LiAlS2 [I-42d] by r2SCAN → E_f -1.49 eV per atom
V2Mo3 [R-3m] by r2SCAN-L (remark: doubtful: it includes the strain energy of another functional's geometry) → E_f -0.13 eV per atom
ZrSnO3 [Amm2, No. 38] by RPA@r2SCAN (remark: doubtful: it includes the strain energy of another functional's geometry) → E_f -2.60 eV per atom
titanium disulphide (TiS2) [P63/mmc, No. 194] by vdW-DF-cx (remark: doubtful: it includes the strain energy of another functional's geometry) → E_f -1.44 eV per atom [measured: TiS2 (P-3m1): formation enthalpy -407 kJ/mol, or -1.406 eV/atom (powder, thermochemical tables of Kubaschewski et al.)]
Rb2Se5 [C2/m, No. 12] by HSE06 → E_f -0.62 eV per atom
BiNiV [P63/mmc, No. 194] by optB88-vdW (remark: not the ground state; doubtful: it includes the strain energy of another functional's geometry) → E_f 0.31 eV per atom
Ni2UGe2 [I4/mmm, No. 139] by MACE-MPA-0 (machine-learned potential) → E_f -0.35 eV per atom
MnNbC [P-62m, No. 189] by TM → E_f -0.36 eV per atom
Mg3Hg4Se7 [R3m] by r2SCAN → E_f -0.77 eV per atom
TiAl2BaO6 [R-3, No. 148] by PBEsol → E_f -3.12 eV per atom
AlSBr [P3m1, No. 156] by LDA (remark: doubtful: it includes the strain energy of another functional's geometry) → E_f -1.26 eV per atom
Pd3Te8 [R-3, No. 148] by MACE-MPA-0 (machine-learned potential) → E_f -0.29 eV per atom
MnMg7O8 [P4/mmm, No. 123] by PBEsol → E_f -2.61 eV per atom
AgAu6Ti [C2/m, No. 12] by SevenNet-l3i5 (machine-learned potential) → E_f -0.20 eV per atom
InHgBa [P63/mmc, No. 194] by r2SCAN → E_f -0.57 eV per atom
Al5CoHf [P4/mmm, No. 123] by BEEF-vdW → E_f -0.43 eV per atom